DFT results

Calculations on Pb3Se2Cl2 (space group C2/m) with r²SCAN shifted to the HSE06 gap+SOC yield a long-wavelength limit of the optical refractive index n$_∞$ of 3.05, an ion-clamped dielectric constant of 9.29, a RI at 589 nm of 3.95, a long-wavelength birefringence of 0.628, a birefringence Δn at 589 nm of 1.329 and a direct absorption onset at α = 1 μm⁻¹ of 1.33 eV.

With r²SCAN+U+rVV10, we obtain for C12H14MnN4O14 (space group P-1) a calculated E$_g$ (direct) of 0.76 eV.

Calculations on SrCa2MnCl8 (space group P2/m) with r²SCAN+U+rVV10 yield a mean Mn spin moment together with the spin it induces in its surroundings of 5 μB.

Calculations on Ho$_4$Ir$_7$Ge$_6$ (space group Im-3m) with DFT-r2SCAN yield a d$_{NN}$(Ir–Ge) of 2.57 Å and a d$_{NN}$(Ho–Ir) of 2.94 Å.

Calculations on HfTi$_3$C$_2$As$_2$ (space group P3m1) with DFT-r2SCAN yield a bare intraband plasma frequency ħω_p of 3.96 eV, a minimum unscreened ħω_p over polarizations of 3.52 eV, an energy of the lowest plasmon mode of 20.54 eV, a solar absorptance of an opaque sample of 50 %, a luminous transmittance of a 10 nm thick film of 27 % and a spectral width of the hyperbolic regime of 0.00 eV.

With DFT-r2SCAN, we obtain for Co2ZnSn (space group P4/mmm) a net magnetization of 0.0 μ_B/atom.

Calculations on SrEuTe2 (space group R-3m) with r²SCAN+rVV10 yield a Eu spin moment magnitude (with SOC) of 6.87 μB and a total m$_s$ (with SOC) of 6.98 μB per formula unit.

Calculations on Rb$_3$KTl$_2$Br$_6$ (space group C2/m) with r²SCAN+rVV10 yield a ΔE(VB1–VB2) of 0.00 eV.

Calculations on the 119Sn Mössbauer spectrum of RbYSnCl6 (space group P312) with r²SCAN+rVV10 yield a tin isomer shift referenced to SnO$_2$ or CaSnO$_3$ of 4.38 mm/s, a quadrupole splitting ΔE$_Q$ of Sn of -0.13 mm/s, an electric field gradient V$_{zz}$ at Sn of 1.52 ×10²¹ V/m² and an asymmetry parameter η of the Sn EFG tensor of 0.00.

Experiment gives Cu2(OH)3Cl (P21/c) a volume of 10.57 Å³/atom (diffraction). With r²SCAN+U, we obtain for Cu2(OH)3Cl (space group C2/m) an atomic volume of 10 Å^3/atom.

With DFT-r2SCAN, we obtain for Ca$_3$CrN$_4$ (space group Pnma) a d$_{NN}$(Cr–N) of 1.72 Å and a d$_{NN}$(Ca–N) of 2.32 Å.

Calculations on MgRhSi$_3$ (space group Imm2) with DFT-r2SCAN yield a shear modulus of elasticity of 39.9 GPa, an E-modulus of 107 GPa, a Poisson's coefficient ν of 0.34, a crystal density of 4.47 g/cm^3, an incompressibility K of 108 GPa and an elastic anisotropy (universal index) of 1.1.

With DFT-r2SCAN, we obtain for Pt$_3$Cu$_2$Ag (space group P-3m1) an ε$_2$^inter(3 eV) of 10 and an ε$_2$^inter(5 eV) of 5.1.

Calculations on Pu2ZnSi3 (space group Fmmm) with DFT-r2SCAN yield a net magnetization of 0.0 μ_B/atom.

With r²SCAN+rVV10, we obtain for YSc$_3$Te$_6$ (space group P2$_1$/m) an atomic volume of 29 Å^3/atom.

With DFT-r2SCAN, we obtain for La$_2$ZnSi$_2$ (space group C2/m) an atomic volume of 23 Å^3/atom.

With DFT-r2SCAN, we obtain for MoRu5Ga4 (space group P4/mmm) a per-atom electron population of the occupied Mo(4d) states of 5.0, an occupied Mo 4d band centre relative to E$_F$ of -3.34 eV, a per-atom electron population of the occupied Ru(4d) states of 7.4, an occupied Ru 4d band centre relative to E$_F$ of -2.41 eV, a per-atom electron population of the occupied Ga(4s) states of 0.9 and an occupied Ga 4s band centre relative to E$_F$ of -7.57 eV.

Calculations on Sr3FeSb2O9 (space group C2/m) with r²SCAN+U yield an average QTAIM charge of Sr of 1.64 e, an average QTAIM charge of Fe of 1.53 e, an average QTAIM charge of Sb of 3.06 e and an average QTAIM charge of O of -1.40 e.

With DFT-r2SCAN, we obtain for Y$_5$GaS$_5$ (space group C2/m) a spectral position of the reflectivity minimum of 510 nm and a reflectivity at the dip of 21 %.

With DFT-r2SCAN, we obtain for HfTa$_2$Ga$_2$ (space group P4/mbm) an atomic volume of 17 Å^3/atom.

With r²SCAN+rVV10, we obtain for RbCrTe$_2$ (space group R3m) an effective mass of conduction electrons within the a–b plane of 0.34 m_e and an electron effective mass along [001] of 0.67 m_e.

Calculations on CsAcW$_2$O$_7$ (space group P4/mmm) with DFT-HSE06 yield a largest unsigned sphere-projected magnetic moment among tungsten sites of 0.29 μB.

Calculations on Sr$_2$CuO$_2$Cl$_2$ (space group I4/mmm) with r²SCAN+U yield an average QTAIM charge of Sr of 1.60 e, an average QTAIM charge of Cu of 1.08 e, an average QTAIM charge of O of -1.33 e and an average QTAIM charge of Cl of -0.82 e.

Calculations on C$_{10}$H$_8$MnO$_6$ (space group C2/c) with r²SCAN+rVV10 yield a second-order elastic constant C$_{46}$ of -2.8 GPa.